formula & space group & functional & result & measured \\
\hline
AlGa3Ti6 & P2_1/m & r2SCAN & volume per atom 16.1 Å3/atom & - \\
rubidium iron molybdate & P-3 & r2SCAN+U & bulk modulus K 15 GPa & - \\
NpCl4F & I4/m & r2SCAN+rVV10 & magnetic moment 0.00 Bohr magnetons per atom & - \\
Rh3Ho7 & P6_3mc & r2SCAN & bulk modulus K 64 GPa & - \\
PdIrRhNi & P4mm & r2SCAN & DOS(EF) 1.01 per eV per atom & - \\
NaGdGe2O6 & C2/c & r2SCAN & electron DOS effective mass 0.45 m₀; conduction band effective density of states Nc at 300 K 7.5e+18 cm^-3; E(next same-spin CB) − E(lowest CB) 1.21 eV; effective mass of a hole (m*h) 12 m₀; hole density-of-states effective mass 9.0 m₀; VB effective density of states at 300 K 6.8e+20 cm^-3 & - \\
TaNi4Ga3 & R-3m & r2SCAN & mean Bader atomic volume of tantalum 13.2 Å³; mean Bader atomic volume of nickel 12.5 Å³; mean Bader atomic volume of gallium 12.4 Å³ & - \\
yttrium orthovanadate & Cmcm & HSE06 & theoretical Eg^dir 4.89 eV; theoretical electronic band gap Eg with SOC included 4.88 eV & YVO4 (I41/amd): optical gap = 3.78 eV (at an unstated temperature, by optical absorption, on a single crystal), band gap = 3.8 eV \\
Sn4Pt3PdCa2 & P-4m2 & r2SCAN & theoretical electronic band gap Eg with SOC included 0.00 eV & - \\
AlW5 & Cmmm & r2SCAN & reflectivity for light of wavelength 450 nm 58 %; reflectivity for light of wavelength 550 nm 58 %; reflectivity for light of wavelength 633 nm 59 %; reflectivity for light of wavelength 650 nm 59 % & - \\
C12H10Cl2N2O4Pd & P-1 & r2SCAN+rVV10 & formation energy relative to the convex hull 204 meV/atom; cohesive energy 5.02 eV atom⁻¹; ρ 2.14 g/cm3 & - \\
Al2InHf9 & P4/mmm & r2SCAN & unscreened Drude plasma energy 3.25 eV; lowest of the three principal unscreened plasma energies 3.17 eV; energy of the lowest plasmon mode 16.78 eV; plasmonic quality factor −ε1/ε2 at 633 nm 0.03; opaque-surface solar absorptance α_sol 38 %; daylight transmittance of a 10 nm film 18 % & - \\
CaAgAlF6 & P-31c & HSE06 & theoretical band gap 5.14 eV & - \\
MoCr2O8 & Cmm2 & r2SCAN+U+rVV10 & mean Bader atomic volume of chromium 6.9 Å³; mean Bader atomic volume of molybdenum 9.1 Å³; mean Bader atomic volume of oxygen 14.6 Å³ & - \\
Cr3Mn3O8 & C2/m & HSE06 & theoretical Eg^dir 2.66 eV & - \\
SnAg2GeS4 & Pmn2_1 & r2SCAN & energy offset between the first and second valence bands 0.00 eV & - \\
AuPd4Ba2Ge3 & P-4m2 & r2SCAN & interband ε2 at 3 eV 9.0; interband ε2 at 5 eV 6.5 & - \\
Al3TiZr4 & Pmma & r2SCAN & theoretical band gap 0.00 eV & - \\
AlZnCu2La & I-4m2 & r2SCAN & Cu quadrupolar coupling magnitude 8.13 MHz; highest ν_NQR(Cu) 4.66 MHz; main component Vzz of the EFG tensor at Zn 0.34 ×10²¹ V/m²; ηQ(Zn) 0.00; Zn quadrupolar coupling magnitude 1.01 MHz; highest ν_NQR(Zn) 0.302 MHz & - \\
VMg6CaO8 & P4/mmm & r2SCAN+U & V quadrupolar coupling magnitude 0.280 MHz; highest ν_NQR(V) 0.060 MHz & - \\
In3Ba9N2 & P-3m1 & r2SCAN & DOS(EF) 0.75 per eV per atom & - \\
Ti3GeO & Cmcm & r2SCAN & intraband plasma frequency 2.88 eV; root mean square (RMS) electron velocity on the Fermi surface 3.02 ×10⁵ m/s; λ × ρ0 19.8 ×10⁻¹⁶ Ω m²; smallest principal plasma frequency 2.19 eV; maximum plasma frequency 3.26 eV; resistivity–mean free path product along the best axis 15.6 ×10⁻¹⁶ Ω m² & - \\
InAuCa4 & P2_1/m & r2SCAN & mean Bader atomic volume of calcium 17.8 Å³; mean Bader atomic volume of gold 51.4 Å³; mean Bader atomic volume of indium 62.7 Å³ & - \\
GaTb & Cmcm & r2SCAN & reflectivity for light of wavelength 450 nm 38 %; reflectivity for light of wavelength 550 nm 44 %; reflectivity for light of wavelength 633 nm 45 %; reflectivity for light of wavelength 650 nm 46 % & - \\
V2Ba2KF11 & C2/m & r2SCAN+U & minimum vanadium–fluorine bond distance d_min 1.92 Å; minimum barium–fluorine bond distance d_min 2.76 Å; minimum potassium–fluorine bond distance d_min 2.91 Å & - \\
VNbC & P3m1 & r2SCAN & 4d-projected electron count per Nb site in the occupied bands 4.1; occupied Nb 4d band center relative to the Fermi level -2.72 eV; 3d-projected electron count per V site in the occupied bands 3.8; occupied V 3d band center relative to the Fermi level -2.20 eV; 2p-projected electron count per C site in the occupied bands 3.2; occupied C 2p band center relative to the Fermi level -4.38 eV & - \\
LaRh2Al3 & P6/mmm & r2SCAN & main component Vzz of the EFG tensor at La 21.7 ×10²¹ V/m²; ηQ(La) 0.00; La quadrupolar coupling magnitude 108 MHz; highest ν_NQR(La) 23.2 MHz; main component Vzz of the EFG tensor at Rh 3.71 ×10²¹ V/m²; ηQ(Rh) 0.00 & - \\
ZrNbP & Pnma & r2SCAN & shear modulus G 107 GPa; modulus of elasticity in tension 268 GPa; Poisson's ratio 0.25; ρ 6.97 g/cm3; bulk modulus of elasticity 180 GPa; elastic anisotropy (universal index) 0.25 & - \\
GdPoAt & Pmmn & r2SCAN+rVV10 & main component Vzz of the EFG tensor at At -31.4 ×10²¹ V/m²; ηQ(At) 0.02 & - \\
Al4InNi15 & P4/mmm & r2SCAN & mean Bader atomic volume of nickel 12.8 Å³; mean Bader atomic volume of indium 13.8 Å³; mean Bader atomic volume of aluminum 5.1 Å³ & - \\
YBiB2O6 & R-3 & r2SCAN & electron effective mass in the ab plane 1.0 m₀; electron effective mass along c 1.2 m₀ & - \\
MgThSi2 & I4_1/amd & r2SCAN & main component Vzz of the EFG tensor at Th -6.58 ×10²¹ V/m²; ηQ(Th) 0.96; Th quadrupolar coupling magnitude 495 MHz; highest ν_NQR(Th) 132 MHz; main component Vzz of the EFG tensor at Mg 0.28 ×10²¹ V/m²; ηQ(Mg) 0.29 & - \\